Calculated properties

B1 Be3 Li1 O5 in P2<sub>1</sub> by diffusion Monte Carlo on cohesion (with LDA's fixed nodes, against r2SCAN) => DMC correction to the cohesive energy -0.10 eV/atom
Ba2 F3 H1 in Pn-3m by DFT (r2SCAN) => calculated energy gap 3.56 eV
Ge1 La2 Mg1 O6 in R3 by r2SCAN+U => volumetric mass density 6.64 g/cm^3, E<sub>hull</sub> (compound itself excluded from the hull) 44 meV/atom
Al1 Bi2 Ge5 in Pm by r2SCAN+rVV10 => volumetric mass density 6.57 g/cm^3, E<sub>hull</sub> (compound itself excluded from the hull) 50 meV/atom, cohesive energy 3.59 eV/atom, DOS at E<sub>F</sub> 0.11 per eV per atom
Ag1 O5 Ti1 V1 in P2<sub>1</sub>/c by r2SCAN+rVV10 => calculated minimum direct energy gap 1.94 eV
C2 Ca2 Te1 in C2/m, (111)-oriented surface by DFT (r2SCAN) => surface energy σ 0.35 J/m²
Al1 Nb2 Sc1 Te6 in P-3m1 by r2SCAN+rVV10 => calculated minimum direct energy gap 0.34 eV
Ac3 Ba1 Mn4 O12 in I4/mmm by DFT (r2SCAN) => maximum magnetic moment on an individual atom 3.22 μ_B, net magnetization 0.71 T, absolute DOS spin polarization at E<sub>F</sub> 100 %, E(lowest non-FM order) − E(FM) 84 meV per magnetic atom
Ca1 Ni1 O4 Sc1 in P2/c by r2SCAN+U => E<sub>form</sub> -2.68 eV/atom
ScGe3N5 in P21/m by DFT (r2SCAN) => total magnetic moment per atom 0.00 Bohr magnetons per atom
Ba2 Mo1 N2 in I-4 by DFT (r2SCAN) => volumetric mass density 3.83 g/cm^3, cohesive energy 4.35 eV/atom, DOS at E<sub>F</sub> 0.43 per eV per atom
Co1 Fe2 Mn2 in R3m, (12-35)-oriented surface by DFT (r2SCAN) => surface energy σ 2.24 J/m²
zirconium(III) nitride in P6<sub>3</sub>/mmc by DFT (r2SCAN) => cell volume per atom 12.1 Å³/atom [experiment: ZrN (Fm-3m): volume 11.99 Å³/atom (diffraction)]
ordered Na<sub>0.5</sub>Li<sub>0.5</sub>MgP in F-43m by r2SCANh => cell volume per atom 19.5 Å³/atom
Ni<sub>5</sub>O<sub>5</sub>·H<sub>2</sub>O in P-1 by r2SCAN+U+rVV10 => total magnetic moment per atom 0.00 Bohr magnetons per atom
Hf2 O7 W1 in P2<sub>1</sub>/c by r2SCAN+rVV10 => total magnetic moment per atom 0.00 Bohr magnetons per atom
Gd16O23 in P1 by DFT (r2SCAN) => E<sub>form</sub> -3.64 eV/atom
C12 F6 K1 P1 in P-1 by r2SCAN+rVV10 => incompressibility 75 GPa
Ag1 Cr1 In8 in Cmcm by DFT (r2SCAN) => total magnetic moment per atom 0.00 Bohr magnetons per atom
divanadium pentoxide in C2/m by r2SCAN+rVV10 => modulus of elasticity in shear 44 GPa, Young's modulus 111 GPa
As2 Ba8 Cr4 Hf5 O20 Sc2 V2 in P4/mmm by DFT-PBEsol => volumetric mass density 7.34 g/cm^3, E<sub>hull</sub> (compound itself excluded from the hull) 47 meV/atom, DOS at E<sub>F</sub> 0.16 per eV per atom
Cr2SnO5 in R-3m by r2SCAN+U+rVV10 => volumetric mass density 5.59 g/cm^3, E<sub>hull</sub> (compound itself excluded from the hull) 288 meV/atom
MgSc2S4 in C2/m by DFT-PBEsol => modulus of elasticity in shear 45 GPa, Young's modulus 115 GPa
Co3 Pt1 Rh2 in Cmcm by DFT (r2SCAN) => maximum magnetic moment on an individual atom 2.18 μ_B, net magnetization 1.20 T, absolute DOS spin polarization at E<sub>F</sub> 61 %, E(lowest non-FM order) − E(FM) 126.5 meV per magnetic atom